Computed values

Calculations on ZnAg2La4Mg in R-3m, rhombohedral (-0.5% axial strain in the [0001] direction) with HSE yield a calculated electronic band gap of 0.00 eV.
Calculations on orthorhombic-I ZrO2 in Pbca with GW (G₀W₀@r²SCAN) yield a calculated electronic band gap of 5.31 eV. In experiments on ZrO2 (phase not stated), the band gap is 5.8 eV (gate oxide).
With LDA+U, we obtain for RbNiO6I in P312 (on the lattice of KNiO6I) a calculated electronic band gap of 1.74 eV.
With HSE12s, we obtain for CuAu3Re in C2/c, monoclinic ((100) plane strained biaxially by -3%) a calculated electronic band gap of 0.00 eV.
With HSE12s, we obtain for HgCsNO3Cl2 in P6_3/mmc, hexagonal ((10-10) plane strained biaxially by +0.5%) a calculated electronic band gap of 5.29 eV. Experiment gives unstrained HgCsNO3Cl2 (P63/mmc) a band gap of 3.1 eV.
With r²SCAN+D3(BJ), we obtain for Zr2HfS3Se3 in R3, rhombohedral (-0.5% axial strain in the [11-20] direction) a calculated electronic band gap of 0.89 eV.
Calculations on AuCuAgSn in Ama2 with GGA-PBEsol yield a calculated electronic band gap of 0.00 eV.
With revM06, we obtain for HfS2I2 in P-1 (on the lattice of HfSe2I2) a calculated electronic band gap of 3.97 eV.
With HSEsol, we obtain for rhombohedral graphite (C) (-1.5% axial strain in the [11-20] direction) a calculated electronic band gap of 0.00 eV. Experiment gives unstrained C (phase not stated) a band gap of 5.5 eV (293 K, insulating carbon).
With r²SCAN, we obtain for Cu4AgPt3 in Pmm2, orthorhombic (-1% axial strain in the [010] direction) a calculated electronic band gap of 0.00 eV.
With DD-RSH-CAM, we obtain for ZrSrSbPO8 in Cm, monoclinic a calculated electronic band gap of 7.07 eV.
Calculations on RuCu3Al in I4mm (on the lattice of CoCu3Al) with GGA-PBEsol yield a calculated electronic band gap of 0.00 eV.
Calculations on Sn4CuPt3Ba2 in P-4m2, tetragonal with GGA-PBEsol yield a calculated electronic band gap of 0.00 eV.
With r²SCAN, we obtain for Ga3RuMn2 in P4/mmm, tetragonal a calculated electronic band gap of 0.00 eV.
With LDA, we obtain for C10H4Cl2N4S4 in P21/c a calculated electronic band gap of 1.48 eV.
With LDA, we obtain for P in R-3m (at 4 GPa) a calculated electronic band gap of 0.00 eV. In the lab, P (black phosphorus) at ambient pressure shows a band gap of 0.3 eV (layered).
Calculations on Li2PbGeSe4 in I-42m with r²SCAN yield a calculated electronic band gap of 1.90 eV.
Calculations on Sn7S5SeTe in R3m, rhombohedral with r²SCAN yield a calculated electronic band gap of 0.28 eV.
With HSE, we obtain for V2O5 in Pbam (+4.5% shear strain between [010] and [001]) a calculated electronic band gap of 2.51 eV. As measured, unstrained V2O5 (orthorhombic layered (Pmmn)) has an optical gap of 2.3 eV (single crystal, 300 K, transmission EELS).
With GGA-PBEsol, we obtain for Sr3BaS4 in P4/mmm, tetragonal a calculated electronic band gap of 2.13 eV.
Calculations on GeH4 in Cmcm, orthorhombic with HSE yield a calculated electronic band gap of 0.00 eV.
Calculations on SnPb2SrTe4 in P4/mmm, tetragonal (+0.75% shear deformation between [110] and [001]) with HSE12 yield a calculated electronic band gap of 1.08 eV.
Calculations on CaNiO2 in Pmmn (at 2 GPa) with AM05 yield a calculated electronic band gap of 0.00 eV.
With PBEsol+DMFT, we obtain for PtCoFe in P6_3/mmc, hexagonal (at a pressure of 3 GPa) a calculated electronic band gap of 0.00 eV.
Calculations on chalcopyrite MgSiAs2 with GW (G₀W₀@r²SCAN) yield a calculated electronic band gap of 1.88 eV. Experimentally, it has an optical gap of 1.83 eV (at an unstated temperature).
Calculations on TaW2S4Se2 in Cm (+2.25% shear strain between [100] and [010]) with r²SCAN+D3(BJ) yield a calculated electronic band gap of 0.00 eV.
With HSE06+D3(BJ), we obtain for C12Cl8N4S2 in C2/m, monoclinic a calculated electronic band gap of 0.97 eV.
With GGA-PBEsol, we obtain for Zn4SSe2Te in I-42m, tetragonal a calculated electronic band gap of 1.29 eV.
Calculations on CdCaPH in P6_3mc, hexagonal with LDA yield a calculated electronic band gap of 0.95 eV.
With r²SCANh, we obtain for Br in Cmce, orthorhombic (at a pressure of 4 GPa) a calculated electronic band gap of 2.35 eV.
Calculations on Cu3NbTi3 in R3m, rhombohedral with r²SCAN yield a calculated electronic band gap of 0.00 eV.
With GGA-PBEsol, we obtain for MoV2Ge2Si4 in C2, monoclinic (at a pressure of 6 GPa) a calculated electronic band gap of 0.00 eV.